Computed values

TiFeB3 (space group Cmcm), (131) surface by PET-MAD, on structures that it relaxed and DFT didn't (remark: on (131), O next to Ti, H to B and Ti) -> activation energy for H2O* dissociation (ML potential energies and geometries) 0.49 eV, H2O dissociation TS energy from a machine-learning potential on structures it optimized -0.536 eV, MLIP energy of adjacent coadsorbed H2O fragments (MLIP-relaxed structures) -1.27 eV
GaTaO3 (space group C2/m) by r²SCAN -> magnetization M 0.00 μB/atom
Sc3CrO6 (space group R-3) by r²SCAN -> elongation of the crystal's equilibrium form 1, flatness of the Wulff polyhedron 1.06, area-weighted mean surface energy from the Wulff construction 1.553 J m-2, formation energy of a 5-nanometer particle -3.364 eV/atom, equilibrium crystal shape (ECS) sphericity Ψ 0.92
CrZr7(P2O7)8 (space group P-1) by PBEsol -> bulk modulus B0 42 GPa
Li3BiBr6 (space group C2/m) by r2SCAN+rVV10 -> V/N 26.0 Å³/atom
MnFeCo2 (space group P4/mmm) by r²SCAN -> elastic shear modulus 124 GPa, Young's modulus 310 GPa
Ti2Cr3Si (space group P6_3/mmc), (11-21) facet, treated as non-magnetic by r²SCAN -> γ_surf 2.80 J m-2
Y7TaPd40Sn8 (space group I4/mmm) by r²SCAN -> formation energy -0.69 eV/atom
Sc2InC (space group P6_3/mmc) by r²SCAN -> bulk modulus B0 90 GPa
LaCo3Si2 (space group Imma), (011) surface, no spin by r²SCAN -> electron work function 2.80 eV
ordered ZnSn0.5Si0.5P2 (space group I-4) by HSE06 -> formation energy -0.32 eV/atom
Ti3SnC2 MAX phase (space group P63/mmc), (0001) surface by r2SCAN+rVV10 -> electron work function 4.92 eV
CuCoP2O7 (space group P1) by r2SCAN+U -> ρ 4.08 g/cc, energy relative to competing phases 25 meV/atom
Bi3ScS6 (space group R-3), point defect Mn_{Bi} by the study of a defect in HSE06 (with r2SCAN+rVV10's lattice and size correction) -> donor ionisation energy EC − ED calculated with HSE06 1.74 eV, HSE06 defect acceptor level above the VBM 0.65 eV, HSE06 trap depth of the deepest defect level, relative to the nearest band edge 0.65 eV
Zr2TiC2 (space group C2/m) by r²SCAN -> formation energy -0.83 eV/atom
Fe3Sn (space group Pm-3m) by r²SCAN -> area-weighted mean surface energy from the Wulff construction 1.42 J m-2, flatness of the Wulff polyhedron 1, elongation of the crystal's equilibrium form 1, equilibrium crystal shape (ECS) sphericity Ψ 0.92, formation energy of a 5-nanometer particle 0.254 eV/atom
Ba3WN4 (space group Pbca) by HSE06 -> calculated Eg^dir 2.93 eV, ρ 6.23 g/cc, energy relative to competing phases -193 meV/atom
BiF3 (space group Pnma) by r2SCAN+rVV10 -> V/N 13.2 Å³/atom [experiment: BiF3 (Fm-3m): volume = 12.09 Å³/atom (295 K, diffraction)]
orthorhombic chromium vanadate by r2SCAN+U+rVV10 -> bulk modulus B0 110 GPa [experiment: bulk modulus = 63 GPa (CrVO4-type)]
FeRu16Si15 (space group Fm-3m) by r²SCAN -> elastic shear modulus 114 GPa, Young's modulus 301 GPa
Ca2Ni3Ge2 (space group Pmma), (001) facet, treated as non-magnetic by r²SCAN -> γ_surf 1.04 J m-2
Na3AlAs2 (space group Ibam), (010) surface by r²SCAN -> γ_surf 0.34 J m-2
Cs3Fe2F9 (space group P6_3/mmc) by r2SCAN+U -> ρ 4.40 g/cc, energy relative to competing phases 0 meV/atom
La3Cr2N6 (space group I4/mmm) by PBEsol -> ρ 7.01 g/cc, energy relative to competing phases 47 meV/atom, total DOS at the Fermi energy 0.40 per eV per atom